DFT results

Compound	Symmetry	Case	Theory	Remark	Result	measured
HfVAsP	#44	-	DFT-r2SCAN	-	density of states N(E) averaged over approximately E<sub>F</sub> ± 0.2 eV 0.333 states/eV per atom; Fermi-surface average of v<sub>F</sub> 2.398 10⁵ m/s; spin polarization around the Fermi energy -10.70 %; largest atomic spin magnetic moment 1.000 Bohr magnetons	-
W<sub>4</sub>SeS<sub>7</sub>	#8	-1.6% biaxial strain in the (100) plane	GFN1-xTB (tight binding)	-	average volume per atom 16.8 Å³ per atom	-
TaNbW2Se8	Pmm2	-3.6% biaxial strain in the (010) plane	r2SCAN+D3(BJ)	-	lattice parameter a 3.251 Å; cell length b 13.12 Å; lattice parameter c 5.647 Å; density 8.778 g/cc; avg. NN distance r<sub>NN</sub> 2.535 Å; minimum distance from Ta to its nearest neighbors 2.542 Å	-
spinel CdAl2O4	Fd-3m	-	PW91	-	calculated energy band gap 2.71 eV	-
PbSrSn<sub>2</sub>O<sub>6</sub>	#123	-	WC	doubtful	hole conductivity effective mass (directional harmonic mean) 1.323 m0	-
SnSi<sub>4</sub>C<sub>2</sub>Ge<sub>3</sub>	#8	-	DFT-PBE	-	density of states N(E) averaged over approximately E<sub>F</sub> ± 0.2 eV 0.117 states/eV per atom	-
SnCdS<sub>2</sub>	#123	+1% uniaxial strain along [100]	DFT-r2SCAN	-	density of states N(E) averaged over approximately E<sub>F</sub> ± 0.2 eV 0.157 states/eV per atom; Fermi-surface average of v<sub>F</sub> 6.904 10⁵ m/s; E<sub>strain</sub> 0.362 meV atom⁻¹; uniaxial stress σ (positive in tension) 0.649 GPa	-
ZnBi	#61	-0.8% biaxial strain in the (001) plane	DFT-PBEsol	-	calculated energy band gap 0.00 eV	-
Bi2Sb2Se3STe2	Pm	-	DFT-HSE06	-	calculated energy band gap 0.87 eV	-
PtB (platinum monoboride)	#194	-	DFT-PBEsol	-	enthalpy of formation 0.17 eV per atom	-
BaSrTi<sub>2</sub>O<sub>6</sub> (BST50)	#123	+3% uniaxial strain along [001]	DFT-PBEsol	-	average volume per atom 12.4 Å³ per atom	-
PdNi	#166	started as CuPt type	DFT-PBE	-	density 10.28 g/cc; avg. NN distance r<sub>NN</sub> 2.629 Å; lattice parameter a 2.697 Å; lattice parameter c 12.71 Å; minimum nearest-neighbour distance for Pd 2.629 Å	-
GaAl<sub>2</sub>N<sub>3</sub>	#156	+1% uniaxial strain along [0001]	r2SCAN+D3(BJ)	-	calculated energy band gap 3.58 eV	GaAl2N3 (alloy, P63mc): band gap 4.87 eV (film, optical transmittance and reflectance)
WMoO6	-	sheet	DFT-PBEsol	doubtful	conduction band minimum below the vacuum level 7.65 eV	-
Na2FBr	R-3m	-	AM05	-	calculated minimum direct band gap 3.187 eV	-
zinc-blende niobium nitride	#216	-	DFT-PBE	-	density of states N(E) averaged over approximately E<sub>F</sub> ± 0.2 eV 0.694 states/eV per atom; Fermi-surface average of v<sub>F</sub> 3.738 10⁵ m/s; total-energy difference E − E_P63/mmc 399.8 meV atom⁻¹	-